Simulation summary

## CuPt-ordered In₀.₅Al₀.₅P (R3m)
MACE-MPA-0 (machine-learned potential) results
cell volume per atom: 24 Å3/atom

## Bi₂SeTe₂, isolated sheet, bilayer, parallel stacking, Te over Se
rev-vdW-DF2 results
remark: doubtful
EA: 5.4 eV

## NbMoSe₄ (P6̄m2)
optB88-vdW results
remark: doubtful: it includes the strain energy of another functional's geometry
formation energy: -0.7 eV atom⁻¹

## Li₂InAs (P4/mmm)
PBE+D3 results
calculated energy gap: 0.0 eV

## HfMoN2 (P-6m2)
DFT-LDA results
density of states within about 0.4 eV of the Fermi energy: 0.569 states/eV per atom

## In6N2P2SbAs (P3m1), 1 + 1 superlattice
PET-OMat-S (machine-learned potential) results
formation energy: 0.1 eV atom⁻¹

## Nb2MoWS2Se6 (Pmm2), 1 + 1 superlattice
DFT (PBE) results
density of states within about 0.4 eV of the Fermi energy: 0.446 states/eV per atom

## PdCoGeSi (Pm)
MACE-MPA-0 (machine-learned potential) results
compression modulus: 154 GPa

## ordered MoS₀.₅Se₀.₅Te (P3m1)
PBE+D3(BJ) results
a-axis lattice constant: 3.352 Å
c: 12.98 Å
calculated density: 7.339 g/cm^3
average nearest-neighbor distance: 2.556 Å
mean separation ⟨d⟩ between molybdenum and its 6 closest neighbors: 2.595 Å

## InS, isolated sheet, bilayer, parallel stacking, S over S
PBE+D3(BJ) results
a-axis lattice constant: 3.857 Å
average nearest-neighbor distance: 2.529 Å
vertical distance between the top and bottom atoms: 13.99 Å
interlayer separation d (center to center): 8.799 Å

## TaS2, sheet, two layers, parallel, S over S
PBE+D3(BJ) results
density of states within about 0.2 eV of the Fermi energy: 0.746 states/eV per atom
interlayer binding energy of the bilayer: 0.364 J/m2

## ordered Sn₀.₅Ge₀.₅SSe (P3m1), (1,1) superlattice
PBEsol+D3(BJ) results
G_VRH: 23.41 GPa
VRH Young's modulus: 60.36 GPa
second-order elastic constant C11: 126.3 GPa
second-order elastic constant C12: 44.00 GPa
second-order elastic constant C13: 30.07 GPa
second-order elastic constant C33: 41.72 GPa

## HfS₂, isolated sheet, bilayer, parallel stacking, S over S
HSE06@PBE results
ionization energy: 6.9 eV

## fcc Ca (Fm-3m)
SCAN results
cell volume per atom: 42 Å3/atom
lab value: volume = 43.63 Å³/atom (299 K, diffraction)

## ordered K₀.₂₅Na₀.₂₅Li₀.₅Cl₀.₅I₀.₅ (R3m), (2,2) superlattice
PET-MAD-S 1.6+D3(BJ) (machine-learned potential) results
formation energy: -1.9 eV atom⁻¹

## Li2TaNbO6 (R3), 2 + 2 superlattice
DFT (PBEsol) results
calculated energy gap: 3.5 eV

## GaS, isolated sheet, bilayer, 0° twist, S at the hollow site
PBE+D3(BJ) results
calculated energy gap: 2.1 eV

## BaSrTiSnO₆ (P4/mmm), (2,2) superlattice
PBEsol+U results
hole conductivity effective mass (directional harmonic mean): 1.473 m₀

## TaVCN (Pmm2), (2,2) superlattice
DFT (PBEsol) results
cell volume per atom: 10 Å3/atom

## Co₄Mn₂TiSb (P4/mmm), (1,1) superlattice
PW91 results
density of states within about 0.4 eV of the Fermi energy: 0.420 states/eV per atom
spin polarisation in the vicinity of the Fermi level: 29.64 %
maximum spin magnetic moment on a single atom: 3.363 μB

## AlFeCo₂ (P4/mmm)
DFT (PBEsol) results
density of states within about 0.4 eV of the Fermi energy: 0.544 states/eV per atom
spin polarisation in the vicinity of the Fermi level: -7.77 %
maximum spin magnetic moment on a single atom: 2.678 μB
lab value: CoFe0.5Al0.5 (Pm-3m): ordered moment = 2.68 μB (film, 10 nm, for Fe, 300 K, XMCD sum rules)

## NbSiC₂ (P6₃mc)
DFT (PBEsol) results
cell volume per atom: 12 Å3/atom

## Cu₂ScGaO₄ (P6̄m2), (2,2) superlattice
LDA+U results
electron effective mass: 0.55 m₀

## FeCoPd (P3m1)
DFT (r2SCAN) results
magnetic moment per atom: 1.7 μB/atom

## ordered In₀.₅Ga₀.₅S, isolated sheet, bilayer, 0° twist, S at the hollow site
DFT-LDA results
remark: doubtful
ionization energy: 5.8 eV

## TiWAl₄ (F4̄3m)
DFT (PBE) results
cell volume per atom: 15 Å3/atom

## Na₆ZnAlSn (Cm), (1,1) superlattice
SevenNet-l3i5 (machine-learned potential) results
Debye temperature from elastic constants: 153.2 K

## K₂PtSeS (Pmmm), (1,1) superlattice
PET-MAD-S 1.6 (machine-learned potential) results
G_VRH: 19.98 GPa
VRH Young's modulus: 50.11 GPa
Hill-averaged Poisson ratio: 0.254
longitudinal wave velocity of the polycrystalline aggregate: 3.491 km/s
isotropic aggregate VS: 2.005 km/s
Debye temperature from elastic constants: 224.7 K

## PtSSe, isolated sheet, double layer, interlayer rotation 180°, S at the Pt top site
DFT (r2SCAN) results
remark: doubtful
ionization energy: 5.1 eV

## Si₂CGe (Pmn2₁)
DFT (PBE) results
cell volume per atom: 16 Å3/atom

## ScBiSe₂Te, isolated sheet, bilayer, twist angle 180°, Te above subsurface Se
PBE+D3(BJ) results
remark: doubtful
ionization energy: 6.2 eV

## BiSbSeTe2, sheet, two layers, turned 180°, Te over Se
r²SCAN+rVV10 results
remark: doubtful
EA: 4.3 eV